Calculated properties

| Crystal | Space group | Case | Functional | Volume [Å³/atom] | lab value |
|---|---|---|---|---|---|
| WPtAl₂ intermetallic | P4/mmm, #123 | - | r2SCAN | 14.6 | - |
| Sr2ZnO3 | Immm | - | r2SCAN | 14.9 | - |
| IrCu₂ intermetallic | P6̄2m, #189 | - | MACE-MPA-0 (machine-learned potential) | 13.3 | - |
| 15R-zinc sulfide | - | -4.5% uniaxial deformation along [11̄00] | LDA | 18.7 | unstrained ZnS (15-layer polytype, R3m): volume = 19.85 Å³/atom (diffraction) |
| BaAl2AgSi | I4mm | - | WC | 21.8 | - |
| Ge1 Hf2 O8 Ti1 | Cmmm, #65 | - | HSE06 | 11.1 | - |
| 1T-HfSe2 | P-3m1 | - | r²SCAN+D3(BJ) | 25.2 | - |
| MgCdHg₃Se₅ (magnesium cadmium mercury selenide) | R3m, #160 | - | r2SCAN | 28.7 | - |